DFT results

Q: What does PET-OMat-S (machine-learned potential) give for Y3Hf3CoHg2 in Amm2 (under uniaxial strain of -1.6% in the [010] direction)?
A: The cell volume per atom is 23.6 A^3/atom.

Q: What does PET-OMAD-S (machine-learned potential) give for elemental tin in P6/mmm?
A: The cell volume per atom is 26.7 A^3/atom.
Experiment gives Sn (I41/amd) a volume of 27.05 Å³/atom (diffraction).

Q: What does MACE-MPA-0 (machine-learned potential) give for rock-salt titanium(IV) carbide in Fm-3m (under uniaxial strain of -2% in the [001] direction)?
A: The cell volume per atom is 10.0 A^3/atom.
In experiments on unstrained TiC (Fm-3m), the volume is 10.13 Å³/atom (diffraction).

Q: What does PBE+D3(BJ) give for Zr2WMoS8 in P3m1?
A: The cell volume per atom is 19.3 A^3/atom.

Q: What does DFT (PBE) give for TaNbCo6 in P-6m2 (-0.75% uniaxial strain along [11-20])?
A: The cell volume per atom is 11.9 A^3/atom.

Task: estimate the PET-OMat-S (machine-learned potential) result for KLaTi2O6 in I-42m (under uniaxial strain of +2% in the [001] direction).
Answer: cell volume per atom 12.2 A^3/atom

Q: What does DFT (PBEsol) give for Hg3S2Se in P3m1?
A: The cell volume per atom is 26.7 A^3/atom.

Task: estimate the PET-OMAD-S (machine-learned potential) result for Au2HgSiTe4 in I-42m.
Answer: cell volume per atom 30.5 A^3/atom

Task: estimate the DFT (PBEsol) result for ZB indium monophosphide.
Answer: cell volume per atom 25.4 A^3/atom
In experiments on it, the volume is 25.27 Å³/atom (diffraction).

Q: What does DFT-LDA give for Mo2Co in Fm-3m (at 6 GPa)?
A: The cell volume per atom is 14.5 A^3/atom.

Q: What does DFT (PBEsol) give for NaAlNBr in R3m (at 1 GPa)?
A: The cell volume per atom is 22.1 A^3/atom.

Q: What does DFT (PBE) give for Tb11Cr4In9 in Cmmm?
A: The cell volume per atom is 25.2 A^3/atom.

Task: estimate the DFT (PBEsol) result for Pt3Zn3Sn2 in P-6m2 (-1.5% biaxial strain in the (0001) plane).
Answer: cell volume per atom 16.3 A^3/atom

Q: What does DFT (PBEsol) give for Ru2IrAg in C2/m?
A: The cell volume per atom is 14.3 A^3/atom.

Task: estimate the SevenNet-l3i5 (machine-learned potential) result for Pt3PdSi4 in Pm (+1.2% biaxial strain in the (100) plane).
Answer: cell volume per atom 15.5 A^3/atom

Q: What does DFT (PBEsol) give for Hf3ZrCN3 in Pm (+0.8% uniaxial strain along [100])?
A: The cell volume per atom is 11.7 A^3/atom.

Task: estimate the BLYP result for Mg2CdO3 in Immm.
Answer: cell volume per atom 11.5 A^3/atom

Q: What does DFT (r2SCAN) give for TiWCo4 in Pmma (remark: doubtful)?
A: The cell volume per atom is 12.4 A^3/atom.

Task: estimate the DFT (r2SCAN) result for CoNiAl2 in P21 (under 9 GPa).
Answer: cell volume per atom 11.4 A^3/atom

Q: What does r2SCAN+D4 give for Mg5ZnSe6 in R3?
A: The cell volume per atom is 25.4 A^3/atom.

Task: estimate the DFT (PBE) result for GaAl2 in I4/mmm (under 7.5 GPa).
Answer: cell volume per atom 15.5 A^3/atom

Task: estimate the DFT (PBEsol) result for Co4NiGe in P-6m2 (under 5 GPa).
Answer: cell volume per atom 10.7 A^3/atom

Q: What does MACE-MPA-0 (machine-learned potential) give for Ba8Pb2AsP in Amm2?
A: The cell volume per atom is 42.2 A^3/atom.

Task: estimate the DFT (PBE) result for Ge2STe in P4/mmm.
Answer: cell volume per atom 24.0 A^3/atom